Zn2SiO4 (I-42d) / HSE06 hybrid DFT / volume 11.4 Å³/atom; vs experiment: Zn2SiO4 (R-3): volume 12.42 Å³/atom (diffraction)